Calculated properties

DFT (PBE) run on Ba3SrNb2O9 (#194) finished: calculated minimum direct band gap = 3.423 eV
MACE-MPA-0 (machine-learned potential) run on ScInO3 (#161) finished: V/N = 13 Å³ per atom
DFT (PBE) run on CrMnB8 (C2/m) finished: ρ = 4.356 g/cm^3, nearest-neighbor distance averaged over all atoms = 1.791 Å, unit-cell parameter a = 7.176 Å, unit-cell parameter b = 2.897 Å, lattice parameter c = 7.169 Å, lattice angle β of the conventional cell = 98.28 °
DFT (LDA) run on TaNbN2 (#44) finished: V/N = 11 Å³ per atom
DFT (r2SCAN) run on GeIn2S2Te2 (I-4m2) finished: enthalpy of formation = -0.2 eV per atom
DFT (PBEsol) run on Ag2Cu3Se4 (#215), -0.8% biaxial strain in the (001) plane (remark: doubtful) finished: average DOS within approximately ±0.2 eV of the Fermi level = 0.725 states/eV per atom
GFN1-xTB (tight binding) run on body-centered cubic Ge (#229), at 0.5 GPa finished: V/N = 18 Å³ per atom [lab value: Ge (Fd-3m) at ambient pressure: volume = 22.64 Å³/atom (298 K, diffraction)]
HSE06@PBE run on HfZrO4 (#115), -0.75% biaxial strain in the (001) plane finished: calculated energy gap = 6.3 eV
PET-OMat-S (machine-learned potential) run on PbSi2 (#156) finished: elastic stiffness coefficient c44 = 25.89 GPa
rev-vdW-DF2 run on Mo4SSe7 (#6) finished: V/N = 20 Å³ per atom
PBE+D3(BJ) run on MoWSe4 (#187) finished: ρ = 8.352 g/cm^3, nearest-neighbor distance averaged over all atoms = 2.530 Å, unit-cell parameter a = 3.276 Å, lattice parameter c = 12.74 Å, average W-site bond length (6 nearest neighbors) = 2.534 Å
DFT (PBE) run on TaV4N5 (#187) (remark: doubtful) finished: average DOS within approximately ±0.2 eV of the Fermi level = 0.133 states/eV per atom
DFT (LDA) run on CoAl2 (#65) finished: average DOS within approximately ±0.2 eV of the Fermi level = 0.429 states/eV per atom
LAK run on HfSnO4 (I41/a) (remark: doubtful: it includes the strain energy of another functional's geometry) finished: total energy with respect to the R-3m structure = -111.8 meV per atom
GFN1-xTB (tight binding) run on WSe3 (#130), -0.5% biaxial strain in the (001) plane (remark: doubtful: it relaxed to a cell whose proportions differ from the given one's by over 8%) finished: V/N = 26 Å³ per atom
DFT (PBEsol) run on cubic Li3Bi (Fm-3m) (remark: without LO-TO splitting) finished: ω_max(Γ) = 323 cm⁻¹
DFT (PBEsol) run on CdMnTe2 (#47) finished: enthalpy of formation = -0.1 eV per atom
DFT (PBEsol) run on gamma-Nb4N3 (#139), +3% biaxial strain in the (001) plane finished: unit-cell parameter a = 4.483 Å, lattice parameter c = 8.460 Å, ρ = 8.081 g/cm^3, nearest-neighbor distance averaged over all atoms = 2.130 Å, smallest first-neighbour distance of niobium = 2.115 Å, longest Nb bond length in the first coordination shell = 2.242 Å [lab value: unstrained Nb4N3 (γ, I4/mmm): a = 4.386, c = 8.683 Å; unstrained NbN0.75 (alloy, tetragonal, I4/mmm): density = 8.32 g/cm³ (300 K, 42.9 at.% N)]
PET-MAD-S 1.6 (machine-learned potential) run on In2PSb (P-4m2) finished: elastic stiffness coefficient c44 = 33.12 GPa, Poisson's ratio (Hill) = 0.295, calculated Vickers hardness (empirical relation) = 3.776 GPa, polycrystalline P-wave velocity = 4.039 km s⁻¹, transverse elastic wave velocity in the polycrystal = 2.176 km s⁻¹, Debye temperature Θ_D from the average sound velocity = 232.6 K
GFN1-xTB (tight binding) run on MoWS4 (#187) (remark: doubtful: it relaxed to a cell whose proportions differ from the given one's by over 8%) finished: calculated energy gap = 0.9 eV [lab value: MoWS4 (alloy, P63/mmc): band gap = 1.4 eV (photoluminescence at ambient conditions)]
PET-MAD-S 1.6 (machine-learned potential) run on Ge2SSe, sheet, +2.4% biaxial strain in its plane (remark: doubtful: it relaxed to a cell whose proportions differ from the given one's by over 8%) finished: minimum optical phonon frequency ω_min at the Γ point (imaginary modes negative) = 90.40 cm⁻¹
DFT (PBEsol) run on Mo5Cr2 (#69), +2% biaxial strain in the (001) plane finished: V/N = 15 Å³ per atom
DFT (r2SCAN) run on InGaAl4As6 (#21), -1.2% biaxial strain in the (001) plane finished: V/N = 23 Å³ per atom
DFT (PBEsol) run on SnSiO4 (P321) finished: ρ = 2.987 g/cm^3, nearest-neighbor distance averaged over all atoms = 1.749 Å, lattice parameter c = 9.583 Å, average Sn-site bond length (4 nearest neighbors) = 1.939 Å
DFT (LDA) run on TiBi2S6 (Fdd2) (remark: doubtful: it relaxed to a cell whose proportions differ from the given one's by over 8%) finished: effective mass of electrons = 0.28 m_e
PET-OMat-S (machine-learned potential) run on RuPt3GeSi3 (#6) finished: minimum optical phonon frequency ω_min at the Γ point (imaginary modes negative) = 46.35 cm⁻¹
DFT (r2SCAN) run on TiNb5C3N3 (Cm), -2.4% biaxial strain in the (010) plane, other dimensions held finished: average DOS within approximately ±0.4 eV of the Fermi level = 0.358 states/eV per atom
SevenNet-0 (machine-learned potential) run on CdHgZn3S5 (#160), -2.25% biaxial strain in the (11-20) plane finished: strain energy per atom = 6.745 meV per atom, average in-plane stress (tensile positive) = -2.083 GPa
HSE06@PBE run on Na2LiAlH6 (Fm-3m), +2% uniaxial strain along [110], other dimensions held finished: calculated energy gap = 3.7 eV
SevenNet-0 (machine-learned potential) run on YbMg2Bi2 (P-3m1), -2.4% biaxial strain in the (0001) plane finished: minimum optical phonon frequency ω_min at the Γ point (imaginary modes negative) = 51.18 cm⁻¹
PET-OMat-S+D3(BJ) (machine-learned potential) run on Ga2TeSe (P3m1), -1.6% biaxial strain in the (0001) plane finished: strain energy per atom = 4.246 meV per atom, average in-plane stress (tensile positive) = -1.615 GPa
PET-OMat-S (machine-learned potential) run on B1 SrSe finished: V/N = 31 Å³ per atom [lab value: volume = 30.23 Å³/atom (diffraction)]